- trigonal SnOS (P3m1), keeping the PtOS lattice: rev-vdW-DF2 (remark: without LO-TO splitting) top zone-centre optical mode 427 1/cm
- cubic Ga$_4$Sb$_3$As (P$\bar{4}$3m), under uniaxial strain of +1% in the [001] direction: PBEsol DOS near E$_F$ (about ±0.2 eV) 0.021 states/eV per atom, elastic strain energy 0.455 meV atom⁻¹, σ (uniaxial, tension positive) 0.605 GPa
- tetragonal BaMnPAs (I4/mmm), -0.8% (110) biaxial strain: PBEsol maximum site-projected spin moment 2.764 Bohr magnetons, avg. in-plane stress (+ = tension) -1.165 GPa
- orthorhombic Ni$_3$In$_5$Sn$_3$Sb (Amm2): LDA DOS near E$_F$ (about ±0.4 eV) 0.419 states/eV per atom
- rhombohedral TaSTe (R3m): PBE+D3(BJ) crystal density 8.594 g/cm³, average nearest-neighbor distance 2.575 Å, lattice constant a 3.467 Å, cell length c 18.97 Å, average distance from the Ta site to its 6 nearest neighbors 2.631 Å
- alpha-alane (aluminum trihydride), under uniaxial strain of +1% in the [0001] direction: PBE (remark: without LO-TO splitting) top zone-centre optical mode 1974 1/cm
- cubic boron monophosphide: PBEsol K$_0$ 170 GPa; vs measured: bulk modulus = 169 GPa
- titanium(IV) oxide-II: rigid-ion Morse (force field) (remark: without LO-TO splitting) top zone-centre optical mode 853 1/cm; vs measured: TiO2 (rutile, P42/mnm): highest zone-centre phonon = 826 cm⁻¹ (B2g, highest Raman-active mode)
- cubic Li$_2$RhIn (F$\bar{4}$3m), pressure: 5 GPa: PET-OMat-S (machine-learned potential) volume 15 Å³ per atom
- monoclinic SbFe$_7$O$_{12}$ (Cm): PBE+U calculated k-mesh bandgap (can be wider than the actual bandgap, values under 0.1 eV given as 0) 1.51 eV
- TaSbO5 (Pm), -1.5% biaxial strain in the (001) plane: PBEsol volume 13 Å³ per atom
- trigonal Ga$_5$Al$_5$C$_6$N$_2$ (P3m1), sheared by +3.6% between the [11$\bar{2}$0] and [1$\bar{1}$00] axes: PBEsol average nearest-neighbor distance 1.942 Å, d$_{min}$(C–first shell) 1.889 Å, distance from carbon to the furthest atom in its first coordination sphere 2.289 Å
- cubic NaLaSn$_2$O$_6$ (Fm$\bar{3}$m), pressure: 5 GPa: HSE06@PBE calculated E$_g$ (direct) 3.858 eV
- orthorhombic V$_3$Ni$_2$Si$_3$ (Cmcm): PBE lattice constant a 3.533 Å, b 9.586 Å, cell length c 11.96 Å
- zinc-blende CdSe (F-43m), at 6 GPa: PBE (remark: without LO-TO splitting) top zone-centre optical mode 187 1/cm; vs measured: CdSe (zincblende, F-43m) at ambient pressure: zone-centre TO phonon = 169 cm⁻¹ (300 K)
- LiSb3S8 (P21/c), at 3 GPa: PBEsol electron effective mass m* 0.66 mₑ
- NaAlSi (P4/nmm), +1% biaxial strain in the (110) plane: PET-OMat-S (machine-learned potential) volume 21 Å³ per atom; vs measured: unstrained NaAlSi (P4/nmm): volume = 21.03 Å³/atom (diffraction)
- trigonal TiSn$_4$S$_9$Se (P3m1): PBE+D3(BJ) (remark: doubtful: the gap is so narrow that the bands may be crossed or inverted) calculated band gap 0.1 eV
- rhombohedral MgHfSb$_2$ (R$\bar{3}$m): r2SCAN+rVV10 enthalpy of formation -0.4 eV per atom
- LaBiAl2O6 (P42/mcm): PBEsol energy difference ΔE with respect to the I$\bar{4}$2m ordered configuration 2.732 meV atom⁻¹, hole effective mass (harmonic mean over directions) 1.035 mₑ
- cubic GePb$_7$ (P$\bar{4}$3m): AM05 DOS near E$_F$ (about ±0.2 eV) 0.296 states/eV per atom
- MgZn7O8 (R3m), -0.5% biaxial strain in the (10-10) plane: rigid-ion Morse (force field) elastic strain energy 0.322 meV atom⁻¹, avg. in-plane stress (+ = tension) -0.880 GPa
- tetragonal FeIr$_6$Co (P4/mmm): MACE-MPA-0 (machine-learned potential) (remark: not the ground state; without LO-TO splitting) top zone-centre optical mode 211 1/cm
- trigonal AgInPCl (P3m1), +1.5% (10$\bar{1}$0) biaxial strain: PBE cell length c 7.191 Å, crystal density 4.335 g/cm³, average nearest-neighbor distance 2.506 Å, d$_{min}$(Cl–first shell) 2.661 Å, distance from chlorine to the furthest atom in its first coordination sphere 2.821 Å, strain perpendicular to the (10$\bar{1}$0) plane -1.195 %